Crystal & Space group & Case & Functional & Remark & Result & expt. \\
\hline
Rb2Fe2O3F2 & C2/m & - & PBE+U & - & volume per atom 19.4 Å³/atom & - \\
HfTiN2 & P4/mmm & - & revPBE & - & minimum optical phonon frequency ω_min at the Γ point (imaginary modes negative) 193.4 cm^-1 & - \\
orthorhombic tridymite (silica) & C2221, #20 & - & GLLB-SC & doubtful & directional harmonic mean hole mass ⟨1/m_h*⟩⁻¹ 2.864 mₑ & - \\
Ba4BiSb & Cmcm, #63 & - & MACE-MPA-0 (machine-learned potential) & - & E_f -0.81 eV/atom & - \\
Cr2CoV6O18 & P-1, #2 & - & PBE+U & - & E_f -2.27 eV/atom & - \\
LiScAs2O7 & C2 & - & PBE & - & calculated electronic band gap 3.47 eV & - \\
PbCdO2 & Pmma, #51 & - & PBE+D3(BJ) & - & E_f -0.95 eV/atom & - \\
ordered Mg0.5Hg0.5F2 & Cmmm, #65 & -1.6% isotropic strain within the (100) plane & HSE06@PBE & - & calculated electronic band gap 4.20 eV & - \\
scandium tantalate (ScTaO4) & Pnc2, #30 & - & r²SCAN & - & minimum optical phonon frequency ω_min at the Γ point (imaginary modes negative) 137.6 cm^-1 & - \\
alpha-Ti & P63/mmc & - & r²SCAN & - & DOS near E_F (about ±0.2 eV) 0.867 states/eV per atom; mean magnitude of the group velocity on the Fermi surface 3.253 10⁵ m/s & - \\
FeB & Pnma & +2.4% uniaxial strain along [010] & MACE-MPA-0 (machine-learned potential) & - & strain energy 3.554 meV per atom; σ (uniaxial, tension positive) 6.065 GPa & - \\
ordered In0.25Al0.75N & P3m1, #156 & - & LDA & - & average electron effective mass 0.27 mₑ & - \\
In5N2P3 & Cm, #8 & -1% isotropic strain within the (11-20) plane & r²SCAN & - & lattice parameter a 6.708 Å; lattice constant b 3.946 Å; unit cell dimension c 16.18 Å; calculated density 5.441 g/cm3; average nearest-neighbor distance ⟨d_NN⟩ 2.313 Å; shortest P nearest-neighbour distance 2.469 Å & - \\
Cr2Mn2C & P4/mmm & - & LDA & - & DOS near E_F (about ±0.2 eV) 1.134 states/eV per atom & - \\
CoCu3 & P4/mmm & - & PBEsol & - & E_f 0.10 eV/atom & - \\
TaPbCSn & Pmm2, #25 & 10 GPa & PBEsol & - & DOS near E_F (about ±0.2 eV) 0.585 states/eV per atom; mean magnitude of the group velocity on the Fermi surface 4.342 10⁵ m/s & - \\
Fe5Co2PdNi2 & P4/mmm, #123 & 2 GPa & EAM (force field) & - & volume per atom 11.6 Å³/atom & - \\
ordered AlAs0.75P0.25 & P-43m, #215 & - & PBEsol & - & minimum optical phonon frequency ω_min at the Γ point (imaginary modes negative) 93.96 cm^-1 & - \\
GeCo & Pm-3m, #221 & - & SCAN & - & DOS near E_F (about ±0.2 eV) 0.254 states/eV per atom; mean magnitude of the group velocity on the Fermi surface 7.803 10⁵ m/s; spin polarization near E_F 26.51 %; maximum local spin moment 0.990 μB & - \\
MgSiPAs & R3m, #160 & +3% isotropic strain within the (0001) plane & LAK & doubtful & strain energy 15.31 meV per atom & - \\
Pd2CuSn & P-6m2 & on the lattice of Au2CuSn & r²SCAN & - & DOS near E_F (about ±0.2 eV) 0.514 states/eV per atom; mean magnitude of the group velocity on the Fermi surface 5.811 10⁵ m/s & - \\
ZrPtS4 & P2/m, #10 & - & HSE06 & - & calculated electronic band gap 1.28 eV & - \\
InGaSeTe & R3m, #160 & -1% isotropic strain within the (0001) plane & LDA & - & volume per atom 28.5 Å³/atom & - \\
h-BN & P63/mmc & +3.38% shear strain between [11-20] and [1-100] & HSE06 & - & calculated minimum direct band gap 4.781 eV & BN (hexagonal (layered), P63/mmc): smallest direct gap = 6.42 eV (film, 300 K, photocurrent excitation spectroscopy) \\